Calculated properties

When Ag4SiGeS2Te4 [Cm] (superlattice period 2 + 2) is calculated with DFT-HSE06, the volumetric mass density is 5.546 g cm⁻³, the mean nearest-neighbor separation is 2.451 Å, the lattice constant a is 7.431 Å, the cell parameter along the b axis is 13.26 Å, the c is 13.45 Å and the angle β between the conventional lattice vectors a and c is 90.00 °. When B8 aluminum arsenide is calculated with DFT-r2SCAN, the volumetric mass density is 4.681 g cm⁻³, the mean nearest-neighbor separation is 2.625 Å, the lattice constant a is 3.754 Å, the c is 5.923 Å and the average distance from As to its 6 nearest neighbors is 2.625 Å. In the lab, AlAs (zincblende, F-43m) shows a density of 3.76 g/cm³. When ordered Al0.5Ga0.5 [Amm2] (superlattice period 3 + 3) is calculated with DFT-r2SCAN, the volumetric mass density is 4.557 g cm⁻³, the mean nearest-neighbor separation is 2.716 Å, the lattice constant a is 9.007 Å, the cell parameter along the b axis is 2.807 Å, the c is 8.363 Å and the average distance from Ga to its 8 nearest neighbors is 2.806 Å. We ran DFT-r2SCAN on PbSnIr [P4/nmm] (superlattice period 1 + 1) and found that its volumetric mass density is 12.43 g cm⁻³, its mean nearest-neighbor separation is 2.792 Å, its lattice constant a is 4.598 Å, its c is 6.549 Å, its average distance from Sn to its 4 nearest neighbors is 2.722 Å and its average distance from Pb to its 4 nearest neighbors is 2.930 Å. When Ag2AsPSe2 [P21/m] (superlattice period 1 + 1) is calculated with DFT-r2SCAN, the volumetric mass density is 5.519 g cm⁻³, the mean nearest-neighbor separation is 2.367 Å, the lattice constant a is 6.076 Å, the cell parameter along the b axis is 3.805 Å, the c is 12.49 Å and the angle β between the conventional lattice vectors a and c is 91.71 °. When V4Hf2AsP [C2/m] (superlattice period 2 + 2) is calculated with DFT-r2SCAN, the volumetric mass density is 9.035 g cm⁻³, the mean nearest-neighbor separation is 2.484 Å, the lattice constant a is 9.615 Å, the cell parameter along the b axis is 3.378 Å, the c is 15.09 Å and the angle β between the conventional lattice vectors a and c is 90.04 °. When TiZrLa2SiGe [P2221] (superlattice period 1 + 1) is calculated with DFT-r2SCAN, the volumetric mass density is 5.915 g cm⁻³, the mean nearest-neighbor separation is 2.906 Å, the lattice constant a is 6.017 Å, the cell parameter along the b axis is 8.026 Å, the c is 6.017 Å and the average distance from Si to its 4 nearest neighbors is 2.765 Å. We ran DFT-r2SCAN on ScInAl2Sb4 [P3m1] (1 + 1 superlattice) and found that its volumetric mass density is 5.008 g cm⁻³, its mean nearest-neighbor separation is 2.707 Å, its lattice constant a is 4.303 Å, its c is 14.49 Å, its average distance from Sc to its 6 nearest neighbors is 3.038 Å and its average distance from In to its 6 nearest neighbors is 3.078 Å. We ran DFT-PBEsol on NbCuNi [Imma] (1 + 1 superlattice) and found that its volumetric mass density is 9.229 g cm⁻³, its mean nearest-neighbor separation is 2.514 Å, its lattice constant a is 4.749 Å, its cell parameter along the b axis is 4.834 Å, its c is 6.745 Å and its average distance from Cu to its 6 nearest neighbors is 2.385 Å. When CoSiGe [P4/nbm] (2 + 2 superlattice) is calculated with DFT-r2SCAN, the volumetric mass density is 6.937 g cm⁻³, the mean nearest-neighbor separation is 2.412 Å, the lattice constant a is 5.567 Å, the c is 9.866 Å, the average distance from Ge to its 15 nearest neighbors is 2.824 Å and the average distance from Si to its 15 nearest neighbors is 2.767 Å. We ran DFT-r2SCAN on Al2AuAg [P-1] (superlattice period 2 + 2) and found that its volumetric mass density is 8.800 g cm⁻³, its mean nearest-neighbor separation is 2.620 Å, its lattice constant a is 6.310 Å, its cell parameter along the b axis is 6.544 Å, its c is 6.574 Å and its average distance from Au to its 6 nearest neighbors is 2.668 Å. We ran DFT-PBEsol on Fe3Cr3N2 [P321] (superlattice period 1 + 1) and found that its volumetric mass density is 7.504 g cm⁻³, its mean nearest-neighbor separation is 1.887 Å, its lattice constant a is 4.586 Å, its c is 4.271 Å, its average distance from Cr to its 2 nearest neighbors is 1.885 Å and its average distance from Fe to its 2 nearest neighbors is 1.888 Å. When MnCr [P4/nmm] (2 + 2 superlattice) is calculated with DFT-r2SCAN, the volumetric mass density is 8.145 g cm⁻³, the mean nearest-neighbor separation is 2.352 Å, the lattice constant a is 2.787 Å, the c is 5.613 Å, the average distance from Cr to its 8 nearest neighbors is 2.411 Å and the average distance from Mn to its 8 nearest neighbors is 2.432 Å. When Cd2MgCaSrBaSb2As2 [Cm] (superlattice period 2 + 2) is calculated with DFT-HSE06, the volumetric mass density is 5.217 g cm⁻³, the mean nearest-neighbor separation is 2.935 Å, the lattice constant a is 18.28 Å, the cell parameter along the b axis is 4.483 Å, the c is 14.10 Å and the angle β between the conventional lattice vectors a and c is 90.48 °. When AgCo4 [R-3m] is calculated with DFT-PBEsol, the volumetric mass density is 9.672 g cm⁻³, the mean nearest-neighbor separation is 2.432 Å, the lattice constant a is 2.556 Å, the c is 31.27 Å and the average distance from Ag to its 12 nearest neighbors is 2.652 Å. When GeAs [I4mm] is calculated with DFT-r2SCAN, the volumetric mass density is 6.013 g cm⁻³, the mean nearest-neighbor separation is 2.493 Å, the lattice constant a is 3.692 Å, the c is 5.979 Å and the average distance from As to its 5 nearest neighbors is 2.624 Å. Experimentally, it has a density of 6.1 g/cm³ (tetragonal high-pressure phase (distorted NaCl), quenched, X-ray density) and a = 3.715, c = 5.832 Å (powder, X-ray diffraction).